DFT results

We ran r2SCAN on rhombohedral GaIn₄As₃Bi₂ (R3m, #160) and found that its ΔH_f is -0.23 eV/atom.

When hexagonal Al₃AuY₃Si₂ (P-62m, #189) is calculated with r²SCAN+SOC, the ΔH_f is -0.78 eV/atom.

We ran LDA on rhombohedral Ga₈PAs₃Sb₄ (R3m, #160) (remark: doubtful: it includes the strain energy of another functional's geometry) and found that its ΔH_f is -0.20 eV/atom.

When orthorhombic In₂Ga₃AsBi₄ (Imm2, #44) is calculated with r2SCAN, the ΔH_f is -0.08 eV/atom.

When tetragonal Al₄ScSb₅ (I-4, #82) is calculated with r²SCAN+SOC, the ΔH_f is -0.31 eV/atom.

We ran PBEsol on AuCu6Zn (P4/mmm) and found that its ΔH_f is -0.05 eV/atom.

We ran vdW-DF3-opt1 on CuSbTe (C2/c) (remark: doubtful: it includes the strain energy of another functional's geometry) and found that its ΔH_f is 0.02 eV/atom.

When cubic GaPdLi₂ (F-43m, #216) is calculated with r2SCAN, the ΔH_f is -0.54 eV/atom.

When rhombohedral Bi₂Al₂Ca (R-3m, #166) is calculated with vdW-DF3-opt2 (remark: doubtful: it includes the strain energy of another functional's geometry), the ΔH_f is -0.28 eV/atom.

We ran MACE-MPA-0 (machine-learned potential) on trigonal AlGa₅P₄As₂ (P3m1, #156) and found that its ΔH_f is -0.26 eV/atom.

We ran PBEsol on rhombohedral WSrBa₂O₆ (R-3, #148) and found that its ΔH_f is -2.85 eV/atom.

We ran HSE06 on tetragonal Pt₄Os (I4/m, #87) and found that its ΔH_f is 0.05 eV/atom.

When orthorhombic ZnCd₃STe₃ (Amm2, #38) is calculated with HSE06, the ΔH_f is -0.59 eV/atom.

When tetragonal Zn₄SSe₂Te (I-42m, #121) is calculated with WC (remark: doubtful: it includes the strain energy of another functional's geometry), the ΔH_f is -0.63 eV/atom.

We ran r²SCAN+D3(BJ) on tetragonal lithium selenogallate (P-4m2, #115) and found that its ΔH_f is -1.04 eV/atom.

When monoclinic RbIBr (C2/m, #12) is calculated with r²SCAN+D3(BJ) (remark: doubtful: it includes the strain energy of another functional's geometry), the ΔH_f is -1.55 eV/atom.

We ran PBEsol on trigonal Ru₃WTaTi (P3m1, #156) and found that its ΔH_f is -0.22 eV/atom.

We ran r2SCAN on tetragonal Sn₂Ni (I4/mcm, #140) and found that its ΔH_f is -0.03 eV/atom.

When tetragonal GaPd₅Se (P4/mmm, #123) is calculated with PET-MAD-S 1.6 (machine-learned potential), the ΔH_f is -0.41 eV/atom.

When rock salt gallium mononitride is calculated with WC, the ΔH_f is -0.32 eV/atom. Experiment gives GaN (P63mc) a formation enthalpy of -130 kJ/mol (a quantity whose measured values have been debated).

When Sc2O2Te (P-3m1) is calculated with LAK, the ΔH_f is -2.90 eV/atom.

When monoclinic PbCaS₂ (C2/m, #12) is calculated with MS1, the ΔH_f is -1.38 eV/atom.

We ran PBEsol+D3(BJ) on tetragonal SnCd₂SiP₄ (I-42m, #121) (remark: doubtful: it includes the strain energy of another functional's geometry) and found that its ΔH_f is -0.05 eV/atom.

We ran r2SCAN on orthorhombic CdZnBr₄ (P222₁, #17) and found that its ΔH_f is -1.14 eV/atom.